Co2PtAl4 in No. 8 | DFT (PBEsol) | volume: 13 Å³/atom
ordered NaAuTe0.5Se0.5 in No. 99, at 1 GPa | DFT (r2SCAN) | volume: 23 Å³/atom
PdNi3Ge4 in No. 6, at 6 GPa | PET-OMat-S (machine-learned potential) | volume: 14 Å³/atom
ordered CdSe0.75Te0.25 in No. 156 | PET-MAD-S 1.6 (machine-learned potential) | volume: 30 Å³/atom
LaMn4Zn8 in I4/mmm | PET-OMat-S (machine-learned potential) | volume: 15 Å³/atom
CrMoCN in No. 187, at 8 GPa | PET-MAD-S 1.6 (machine-learned potential) | volume: 9 Å³/atom
ordered InAs0.75Sb0.25 in No. 8, (001) in-plane biaxial strain of +1% | DFT (PBEsol) | volume: 30 Å³/atom
TiNb3O8 in No. 10 | DFT (PBEsol) | volume: 11 Å³/atom
wurtzite AlSb in P63mc | DFT (PBEsol) | volume: 29 Å³/atom; vs experimental value: AlSb (F-43m): volume = 28.86 Å³/atom (diffraction)
MnFePtCo5 in No. 47 | SevenNet-0 (machine-learned potential) | volume: 12 Å³/atom
potassium chromium disulfide in No. 166, (0001) in-plane biaxial strain of -3.6% | SevenNet-0 (machine-learned potential) | volume: 20 Å³/atom; vs experimental value: unstrained KCrS2 (R-3m): volume = 19.99 Å³/atom (diffraction)
Ag2ZnCrF7 in Imma | PBE+U | volume: 14 Å³/atom
rock-salt nickel monoxide, (001) in-plane biaxial strain of -1% | MACE-MPA-0 (machine-learned potential) (remark: not the ground state) | volume: 9 Å³/atom; vs experimental value: unstrained NiO (Fm-3m): volume = 9.11 Å³/atom (diffraction)
BiTe in P-3m1, +0.8% biaxial strain in the (0001) plane | PBE+D3(BJ) | volume: 34 Å³/atom; vs experimental value: unstrained BiTe (P-3m1): volume = 33.94 Å³/atom (diffraction)
vanadium mononitride in No. 186 | DFT (PBEsol) | volume: 10 Å³/atom; vs experimental value: VN (Fm-3m): volume = 8.82 Å³/atom (293 K, diffraction)
InGaAl4N6 in Cm, -1.5% uniaxial strain along [100] | DFT (PBEsol) | volume: 11 Å³/atom
VNbN2 in P3m1, at 10 GPa | DFT (PBEsol) | volume: 11 Å³/atom
L10 CoNi in No. 123, at 15 GPa | vdW-DF-cx | volume: 10 Å³/atom
Ta2NbCo9 in P-3m1, at 7.5 GPa | SevenNet-0 (machine-learned potential) | volume: 12 Å³/atom
CaSn3Se2S2 in No. 123, (001) in-plane biaxial strain of -2% | DFT (PBEsol) | volume: 24 Å³/atom
LiAuTe in No. 70, under uniaxial strain of +1.5% in the [010] direction | DFT (PBE) | volume: 27 Å³/atom
NaLaZr2O6 in Fm-3m | DFT (LDA) | volume: 13 Å³/atom
VSn2S2Se4 in No. 8, (001) in-plane biaxial strain of +2.25% | PBE+D3(BJ) | volume: 23 Å³/atom
VFeCoGe in No. 216, under uniaxial strain of -2.25% in the [111] direction | DFT (PBE) | volume: 12 Å³/atom
Hf2NbTi2C5 in No. 160, (0001) in-plane biaxial strain of -1.5% | DFT (r2SCAN) | volume: 11 Å³/atom
Ta3VS10 in No. 6 | PET-MAD-S 1.6 (machine-learned potential) (remark: doubtful: it relaxed to a cell whose proportions differ from the given one's by over 8%) | volume: 28 Å³/atom
SnGe3 in P3m1 | GFN1-xTB (tight binding) | volume: 26 Å³/atom
β-tin(IV) nitride in No. 176, under uniaxial strain of +0.75% in the [0001] direction | DFT (PBE) | volume: 17 Å³/atom
ordered PbHf0.5Ti0.5O3 in No. 25 | SevenNet-l3i5 (machine-learned potential) | volume: 14 Å³/atom
zirconium monosulfide in No. 129 | DFT (r2SCAN) | volume: 18 Å³/atom; vs experimental value: volume = 19.88 Å³/atom (diffraction)
wurtzite cadmium(II) oxide in No. 186, (11-20) in-plane biaxial strain of -1% | DFT (PBE) | volume: 17 Å³/atom; vs experimental value: unstrained CdO (Fm-3m): volume = 12.94 Å³/atom (diffraction)
3R-copper scandium oxide, at 6 GPa | MS2 | volume: 12 Å³/atom; vs experimental value: CuScO2 (R-3m) at ambient pressure: volume = 12.75 Å³/atom (diffraction)